DFT results

At the DFT-LDA level, MgY2Te4(0 1 0) surface in C2/m (4.3 Å slab) shows an ionisation energy of 6.00 eV.
According to DFT (PBEsol), the Zr_{Ta} defect in A15 Ta3Au (sublattice concentration 1/24) (remark: doubtful: the average over energy may be far from the value at the Fermi level itself, and can even change the other way) has a DOS near EF (about ±0.4 eV) of 1.089 states/eV per atom.
At the AM05 level, Pt2Bi3Te in P-3 shows a DOS near EF (about ±0.4 eV) of 0.466 states/eV per atom.
According to HISS+SOC, the (11-20) surface of Zn5S2SeTe2 in R3m (6.0 Å film) (remark: doubtful: it includes the strain energy of another functional's geometry) has a surface energy γ of 0.32 J/m².
According to MS-PBEl, the Al_{In} defect (site 3 of 3) in In6GaN7 in I-4m2 (with 8.33% aluminum) has a calculated gap between the highest occupied and lowest unoccupied levels of 0.043 eV.
According to hybrid DFT (HSE06), the neutral Pd_{Zn} defect (4-fold site) in Sr2Pd2Zn3 in C2/m (supercell of 28 atoms) has a DOS near EF (about ±0.4 eV) of 0.365 states/eV per atom.
According to DFT (r2SCAN), V3SnGe5 in C2 has a formation energy of -0.04 eV/atom.
At the DFT (r2SCAN) level, the Sr_{Y} defect in YAgCu in I4mm (sublattice concentration 1/9) shows a ΔE_sub of 1.08 eV.
At the hybrid DFT (HSE06) level, rhombohedral lanthanum ferrite (remark: doubtful: it includes the strain energy of another functional's geometry) shows a formation energy of -2.72 eV/atom. In experiments on LaFeO3 (Pnma), the formation enthalpy is -1351 kJ/mol (compiled experimental thermochemistry).
At the v2-sregTM level, the Bi_{Ge} defect (next to 4 Ge, 1 Nb, 5 Si and 4 Ti) in Ti3NbGe5Si3 in P2 (sublattice concentration 1/15) shows a DOS near EF (about ±0.4 eV) of 0.333 states/eV per atom.
According to WC, the neutral V_{Pd} defect (next to 3 Cu, 1 Ni and 8 Pd) in Pd6NiCu in C2/m (supercell of 32 atoms) (remark: doubtful) has a total spin moment ms of the cell of 8.651 μ_B.
At the HLE16 level, the C_{O} defect (site 4 of 4) in monoclinic lanthanum tantalate (sublattice concentration 1/16) shows a total spin moment ms of the cell of 2.001 μ_B and a largest atomic spin magnetic moment of 0.928 μ_B.